{"formula": "In₂ScSe₄", "sg": "R-3m", "case": "2D form, number of layers: 1", "xc": "rev-vdW-DF2", "E_f [eV atom⁻¹]": -0.82}
{"formula": "Ba2Ag6As5", "sg": "I4/mmm", "case": "neutral Ag vacancy (4-fold site), 26-atom cell, from the pure elements", "xc": "DFT (PBEsol)", "E_form [eV]": 0.21}
{"formula": "tetragonal barium molybdate", "case": "indium dopant on a molybdenum site (In_Mo), on 1 of 4 sublattice sites", "xc": "DFT (r2SCAN)", "theoretical widest gap in the density of states around E_F [eV]": 2.861, "measured": "undoped BaMoO4 (scheelite, I41/a): optical gap 4.5 eV (powder, ball-milled 5 h at 500 rpm, crystallite size 24 nm, UV-Vis absorption)"}
{"formula": "Sn5Ge9", "sg": "Imm2", "case": "As substituting for Ge (site 7 of 9), 1 in 18", "xc": "hybrid DFT (HSE06)", "mean density of states in a window of roughly ±0.4 eV centred on E_F [states/eV per atom]": 0.147}
{"formula": "PdYbZn", "sg": "Pnma", "xc": "PET-OMat-S (machine-learned potential)", "remark": "doubtful: it relaxed to a cell whose proportions differ from the given one's by over 8%", "E_f [eV atom⁻¹]": -0.78}
{"formula": "CaO", "sg": "P63/mmc", "case": "P substituting for O, 1 in 16", "xc": "DFT (r2SCAN)", "a [Å]": 4.049, "c-axis length [Å]": 4.831, "average bond length at the dopant site (5 nearest neighbors) [Å]": 2.601, "volume change per atom [%]": 4.785}
{"formula": "Bi3InTe6", "sg": "Cmc21", "case": "(010) surface, 7.6 Å film", "xc": "DFT (PBEsol)", "electron affinity χ [eV]": 4.42}
{"formula": "PtRu₆(100) slab", "sg": "C2/m", "case": "d_slab = 4.4 Å", "xc": "hybrid DFT (HSE06)", "theoretical band gap [eV]": 0.00}
{"formula": "Cl₂SSnZn", "sg": "Cmcm", "xc": "rev-vdW-DF2", "direction-averaged hole mass m_h (harmonic mean) [m_e]": 1.433}
{"formula": "M'-type yttrium tantalate", "case": "tin dopant on an yttrium site (Sn_Y), on 1 of 4 sublattice sites", "xc": "DD-RSH-CAM", "remark": "doubtful: the run may have ended in a false, metastable or unconverged electronic or spin state", "theoretical widest gap in the density of states around E_F [eV]": 3.539, "theoretical energy separation between the highest filled and lowest empty states [eV]": 0.000, "measured": "YTaO4 (P2/c): optical gap 5.1 eV (at an unstated temperature, from absorption and luminescence, on a powder)"}
{"formula": "HfGeN2O", "sg": "Cc", "case": "(010) surface, 12.3 Å film", "xc": "MACE-MPA-0 (machine-learned potential)", "surface formation energy [J m-2]": 1.25}
{"formula": "Au₇Ga₄Y₃", "sg": "P-1", "case": "mercury dopant on a gallium site (Hg_Ga) (5-fold site), on 1 of 8 sublattice sites", "xc": "hybrid DFT (HSE06)", "ΔE_sub [eV]": 0.92}
{"formula": "MnFePdNi", "sg": "P3m1", "case": "(11-20) surface, 6.4 Å film", "xc": "DFT (PBEsol)", "remark": "doubtful", "surface formation energy [J m-2]": 2.41}
{"formula": "AgW₇", "sg": "Cmmm", "xc": "hybrid DFT (HSE06)", "mean density of states in a window of roughly ±0.2 eV centred on E_F [states/eV per atom]": 0.379}
{"formula": "AuCl₂K(100) slab", "sg": "C2/m", "case": "d_slab = 16.3 Å", "xc": "DFT (r2SCAN)", "theoretical band gap [eV]": 3.97}
{"formula": "Cs₂S₂Zn", "sg": "Ibam", "case": "neutral cesium vacancy (V_Cs), 30-atom host supercell", "xc": "r2SCAN+D3(BJ)-ATM", "total spin magnetic moment of the cell [μ_B]": 0.983, "highest spin moment of any atom [μ_B]": 0.187}
{"formula": "Cs2Cd2OSe2", "sg": "C2/m", "case": "S substituting for Se, 1 in 8", "xc": "LC-ωPBE", "theoretical widest gap in the density of states around E_F [eV]": 7.239, "theoretical energy separation between the highest filled and lowest empty states [eV]": 7.239}
{"formula": "PdSnS4", "sg": "C2/m", "xc": "rVV10", "theoretical widest gap in the density of states around E_F [eV]": 0.383, "theoretical energy separation between the highest filled and lowest empty states [eV]": 0.383}
{"formula": "NaBS₂ (sodium metathioborate)", "sg": "R-3c", "case": "tellurium dopant on a sulfur site (Te_S) (2-fold site), on 1 of 24 sublattice sites", "xc": "BLYP", "theoretical widest gap in the density of states around E_F [eV]": 2.541, "theoretical energy separation between the highest filled and lowest empty states [eV]": 2.541}
{"formula": "As₄Ca₂CoNi₃", "sg": "P-4m2", "case": "neutral nickel self-interstitial (Niᵢ), 30-atom host supercell", "xc": "DFT (PBEsol)", "mean density of states in a window of roughly ±0.4 eV centred on E_F [states/eV per atom]": 0.560, "spin polarization near the Fermi level [%]": -12.70, "total spin magnetic moment of the cell [μ_B]": 3.828, "highest spin moment of any atom [μ_B]": 0.936}
{"formula": "Hg₃PbSe₄", "sg": "I-42m", "xc": "DFT (r2SCAN)", "V/N [Å^3/atom]": 32.0}
{"formula": "GeMoSi₇W₃", "sg": "Imm2", "xc": "DFT (r2SCAN)", "a [Å]": 4.559, "b [Å]": 9.123, "c-axis length [Å]": 7.851}
{"formula": "Ba2Ga3Al", "sg": "Fmmm", "case": "K substituting for Ba (next to 4 Al and 8 Ga), 1 in 8", "xc": "DFT (PBEsol)", "mean density of states in a window of roughly ±0.4 eV centred on E_F [states/eV per atom]": 0.640}
{"formula": "Ba₄Fe₃O₁₂Pb", "sg": "Im-3m", "case": "strontium dopant on a barium site (Sr_Ba), on 1 of 8 sublattice sites", "xc": "DFT (r2SCAN)", "mean density of states in a window of roughly ±0.4 eV centred on E_F [states/eV per atom]": 0.104, "total spin magnetic moment of the cell [μ_B]": 23.97, "highest spin moment of any atom [μ_B]": 3.335}